Task: estimate the r2SCAN result for Ba2Sr6RhIr (Fm-3m).
Answer: volume per atom 44.0 Å³/atom

Q: What does r2SCAN give for NbNi2P2 (P-3m1)?
A: The volume per atom is 13.5 Å³/atom.

Task: estimate the r2SCAN result for cupromolybdite (Cu3Mo2O9).
Answer: volume per atom 13.9 Å³/atom
Experimentally, it has a volume of 13.74 Å³/atom (diffraction).

Q: What does r2SCAN give for B2Hf2Ru5Si (P4/mbm)?
A: The volume per atom is 12.9 Å³/atom.

Q: What does r2SCAN give for Mo2PtRh6 (Fmmm)?
A: The volume per atom is 14.2 Å³/atom.

Task: estimate the r²SCAN+U result for Cs2F6NaNi (C2/m).
Answer: volume per atom 16.6 Å³/atom

Q: What does r2SCAN give for GaGeNi14 (P4/mmm)?
A: The volume per atom is 10.8 Å³/atom.

Q: What does r2SCAN give for orthorhombic uranium?
A: The volume per atom is 19.6 Å³/atom.
When it is measured, the volume is 20.58 Å³/atom (diffraction).